Simulation summary

CsRbNa2Se2 (space group P4mm, tetragonal) was studied in DFT (r2SCAN), where its computed Eg equals 2.57 eV.

Within DFT (PBEsol), Zr4Mo4Al3Ga (space group Amm2, orthorhombic) (+2.4% equibiaxial strain in (001)) is found to have an atomic volume of 18.3 Å³ per atom.

t-hafnium oxide was studied in hybrid DFT (HSE06), where its computed minimum vertical band gap equals 6.409 eV. In the lab, HfO2 (monoclinic, P21/c) shows a smallest direct gap of 5.61 eV (powder, 300 K, diffuse reflectance).

Within hybrid DFT (HSE06), YMoC2 (space group P63/mmc) (remark: without LO-TO splitting) is found to have a highest phonon wavenumber at q = 0 (without LO–TO splitting) of 635 cm^-1.

SnSi3 (space group Imm2, orthorhombic) (under uniaxial strain of +1.6% in the [001] direction, other dimensions fixed) was studied in DFT (r2SCAN) (remark: without LO-TO splitting), where its highest phonon wavenumber at q = 0 (without LO–TO splitting) equals 461 cm^-1.

Within DFT (PBEsol), RuAsP (space group Pmn21, orthorhombic) is found to have a compression modulus of 186 GPa.

Within DFT (PBEsol), Hg5Se4Te (space group R-3m, rhombohedral) is found to have a computed Eg of 0.00 eV.

CuZn2Ga (space group Pmm2) was studied in DFT (r2SCAN), where its E_f equals 0.01 eV per atom.